Calculated properties

The (101) surface of tetragonal YBa2Cu3O6 (P4/mmm) (3.7 Å film) was studied in PW91 (remark: doubtful: it includes the strain energy of another functional's geometry), where its E_surf equals 0.8 J m⁻².
Within PBE+D3(BJ), a (11-20) slab of Mg1 Se2 Zn1 (≈8 Å thick, Se → Te substitution at the outermost Se sites) is found to have an E_vac − E_CBM of 3.4 eV.
Within SevenNet-0 (machine-learned potential), the neutral rhodium vacancy in Bi1 Rh2 (Fm-3m, no. 225) (supercell of 24 atoms, under rhodium-rich conditions) is found to have a defect formation energy of -0.2 eV.
Within RPBE+D3, aluminum-site silicon (next to 4 Ag and 8 Al) in Ag1 Al3 (P4/mmm, no. 123) (biaxial ε∥ = -1% on (001), 8.33% Si) is found to have a density of states N(E) averaged over approximately EF ± 0.4 eV of 0.373 states/eV per atom.
Within AM05, the C6 Hf1 Nb3 Ti2(100) surface (C2/m, no. 12) (19.9-Å-thick slab) is found to have a density of states N(E) averaged over approximately EF ± 0.2 eV of 0.259 states/eV per atom.
The (111) facet of palladium (Pd) (13.7-Å-thick slab) was studied in PBE, where its density of states N(E) averaged over approximately EF ± 0.2 eV equals 2.312 states/eV per atom.
LiNO3 (R-3c) was studied in PBE, where its volumetric mass density equals 2.280 g cm⁻³, its mean nearest-neighbour distance equals 1.450 Å, its lattice constant a equals 4.754 Å, its unit cell dimension c equals 15.39 Å and its mean separation ⟨d⟩ between lithium and its 6 closest neighbors equals 2.182 Å. In the lab, it shows a density of 2.38 g/cm³ (298 K) and a = 4.692, c = 15.206 Å (calcite type (NaNO3 structure), hexagonal cell, 293 K).
Within rev-vdW-DF2, C4 Ta1 Ti3 (C2/m, no. 12) is found to have a volume of 10 Å3/atom.
Within PBEsol, the tetragonal thallium indium selenide(101) surface (I4/mcm, no. 140) (7.8-Å-thick slab) is found to have an ionisation energy of 4.9 eV.
Within rVV10, WMoTe4 (Pm) is found to have a lattice constant a of 6.391 Å, a lattice constant b of 3.557 Å and a unit cell dimension c of 14.22 Å.
rock-salt AlAs (Fm-3m) was studied in RPBE, where its density of states N(E) averaged over approximately EF ± 0.4 eV equals 0.381 states/eV per atom.
The (100) surface of La2Sb (I4/mmm) (4.7 Å film) was studied in revPBE, where its calculated band gap equals 0.0 eV. In experiments on bulk La2Sb (I4/mmm), the band gap is 0 eV (a metal, no gap).
Within r2SCAN, strontium-site lanthanum in Ni1 O6 Sr2 Te1 (I4/m, no. 87) (1/10 substitution) (remark: not the ground state) is found to have a lattice constant a of 5.567 Å, a unit cell dimension c of 8.050 Å, an average distance from the dopant site to its 8 nearest neighbors of 2.623 Å and a change in cell volume per atom of 0.851 %.
Within LDA, the (001) surface of MgZnO2 (I41/amd) (4.3 Å film) is found to have an ionisation energy of 5.0 eV.
Within BLYP, the (001) surface of HfNbO4 (P21/c) (5.3 Å film) (remark: doubtful: it includes the strain energy of another functional's geometry) is found to have an E_surf of 1.0 J m⁻².
Within LDA, O6 Sn1 Sr2 Ti1 (P4/mmm, no. 123) (remark: doubtful: it includes the strain energy of another functional's geometry) is found to have a formation energy of -3.0 eV atom⁻¹.